Calculated properties

CaC6 (R-3m) by linear response in r2SCAN -> electron-phonon coupling λ 0.85; vs experimental value: electron–phonon coupling constant 0.7 (specific heat)
Cr$_{3}$VO$_{6}$ (R32) by r2SCAN+DMFT at 600 K with no U on the anions -> photon energy at which an insulator's absorption reaches 5 per μm by DMFT 1.6 eV, solar absorptance of a 200 nm film by DMFT 70 %, absorption coefficient at 633 nm by DMFT 10.1 per μm, reflectance at 633 nm by DMFT 23 %
PdHg (P6$_{3}$/mmc) by DFT (r2SCAN) -> magnetic moment 0.00 μB per atom
Sc$_{4}$Tc$_{2}$AlSi (P4/mmm) by DFT (r2SCAN) -> shear modulus 52 GPa, Young's modulus 137 GPa
BaZnI$_{4}$ (P2$_{1}$/c) by DFT (r2SCAN) -> magnetic moment 0.00 μB per atom
Nb$_{4}$NiGe (P4/mcc) by a learned potential, on a structure that the potential relaxed and DFT didn't -> volume by a learned potential, on a structure that it relaxed and DFT didn't 16.16 Å³ per atom, formation energy by a learned potential, on a structure that it relaxed and DFT didn't -0.286 eV per atom, energy above rivals by a learned potential, on a structure that it relaxed and DFT didn't 45 meV per atom
Be$_{6}$Al$_{6}$C$_{3}$Se$_{5}$S$_{4}$ (P$\bar{4}$m2), temperature: 300 by DFT (r2SCAN) -> lattice thermal conductivity along c at 300 K by the Boltzmann equation in r2SCAN 19.43 W/(m K), rise in the lattice thermal conductivity in r2SCAN at 300 K with one isotope of each element 26.1 %
ZnRh$_{2}$Te$_{4}$ (Fd$\bar{3}$m) by hybrid DFT (HSE06) -> calculated least direct gap 0.98 eV
LaAlF6 (R-3m), (11-20) surface by DFT (r2SCAN) -> surface energy 0.41 J/m²
wurtzite BeTe (P6$_{3}$mc) by DFT (r2SCAN) -> volume 22.7 Å³ per atom
Ba$_{6}$Sn$_{2}$NBr (P2$_{1}$/c) by DFT (r2SCAN) -> bulk modulus 28 GPa
MgZn$_{4}$O$_{5}$ (Imm2) by DFT (r2SCAN) -> volume 11.8 Å³ per atom
Bi$_{2}$Ti$_{2}$O$_{7}$ (Ima2) by r2SCAN+U -> volume 13.0 Å³ per atom
orthorhombic perovskite LaYO$_{3}$ by DFT (r2SCAN) (remark: without LO-TO splitting) -> highest zone-center phonon 608 cm⁻¹
Hg$_{3}$V$_{2}$O$_{6}$ (P$\bar{1}$), carriers: electrons by hybrid DFT (HSE06) -> electron mass in HSE06, in the lightest direction 0.34 mₑ, electron mass in HSE06, in the heaviest direction 1.70 mₑ, assured density-of-states mass of the electrons in HSE06 0.88 mₑ, complexity factor of the electrons in HSE06 1.7, assured complexity factor of the electrons in HSE06 1.7, least vertical distance from the electrons' band to the next, near its edge, in HSE06 0.07 eV
Mg$_{4}$ZnS$_{5}$ (P3m1), temperature: 300, grain: 20 by Boltzmann equation in PET-MAD, on a structure that the potential relaxed and DFT didn't -> mean lattice thermal conductivity at 300 K by the Boltzmann equation in a learned potential 2.49 W/(m K), lattice thermal conductivity in its best direction at 300 K by the Boltzmann equation in a learned potential 2.88 W/(m K), lattice thermal conductivity in its worst direction at 300 K by the Boltzmann equation in a learned potential 1.71 W/(m K), ratio of the best direction's lattice thermal conductivity to the worst's at 300 K by the Boltzmann equation in a learned potential 1.69, mean lattice thermal conductivity with one isotope of each element at 300 K by the Boltzmann equation in a learned potential 2.52 W/(m K), mean width of the phonons, as a share of their frequency, at 300 K by the Boltzmann equation in a learned potential 4.09 %
Bi2MnTiO6 (R3) by DFT (r2SCAN) -> shear modulus 25 GPa, Young's modulus 68 GPa
KTaO3 (Fd-3m) by DFT (r2SCAN) -> electronic permittivity by r2SCAN 4.04; vs experimental value: KTaO3 (Pm-3m): electronic permittivity 4.592
CdIr3O8 (Cmmm) by DFT (r2SCAN) -> shear modulus 83 GPa, Young's modulus 222 GPa
ZnCo2O4 (P2/m), (20-1) surface, no spin by DFT (r2SCAN) -> surface energy 1.68 J/m²
GeTe (001) surface (Pnma) by r2SCAN+D4 -> surface energy 0.30 J/m²
K$_{3}$TeSe$_{2}$Cl (Amm2) by DFT (r2SCAN) -> electronic permittivity by r2SCAN 3.66
HgAs2 (P41212), temperature: 600, bands: hse06, carriers: electrons, doping: 19 by AMSET without the carriers' screening of phonons (r2SCAN's bands fitted to HSE06's, with spin-orbit coupling) -> mobility of electrons at 600 K by AMSET 350 cm²/(V s), mobility of electrons at 600 K by AMSET along the second-best axis 348 cm²/(V s), share of polar phonons in the pure crystal's scattering of electrons at 600 K 96 %, rate at which polar phonons scatter electrons in the pure crystal at 600 K 39.8 per ps, mobility with 10¹⁹ electrons per cm³ at 600 K by AMSET 288 cm²/(V s), conductivity with 10¹⁹ electrons per cm³ at 600 K by AMSET 462 S/cm
Tm$_{3}$YO$_{6}$ (Ia$\bar{3}$) by hybrid DFT (HSE06) (remark: 4f moments left out) -> magnetic moment 0.00 μB per atom
Lu5YN4 (R-3m) by DFT (PBEsol) -> shear modulus 52 GPa, Young's modulus 134 GPa
BaSbTe3 (P21/c) by DFT (r2SCAN) -> density 5.73 g/cm³, energy above competing phases 38 meV/atom, cohesive energy 3.17 eV/atom, states at Fermi level 0.17 per eV per atom
Mn(BF$_{4}$)F (C2/c) by r2SCAN+U -> formation energy -3.02 eV per atom
Hg$_{2}$S$_{2}$O$_{7}$ (C2) by r2SCAN+D4 -> magnetic moment 0.00 μB per atom
Al$_{2}$HfS$_{4}$ (P3m1) by hybrid DFT (HSE06) -> calculated band gap 1.45 eV
InGaN2 (Pna21) by hybrid DFT (HSE06) -> calculated band gap 1.72 eV; vs experimental value: In0.5Ga0.5N (alloy, wurtzite, P63mc): band gap 1.75 eV (film, 295 K, optical absorption)
Zn3NiTi2O9 (P3c1), (10-14) surface, no spin by DFT (r2SCAN) (remark: may be polar) -> surface energy 1.43 J/m²
KCaCu2Sb2 (P-3m1) by r2SCAN+rVV10 -> density 4.78 g/cm³, energy above competing phases 45 meV/atom, cohesive energy 3.37 eV/atom, states at Fermi level 0.21 per eV per atom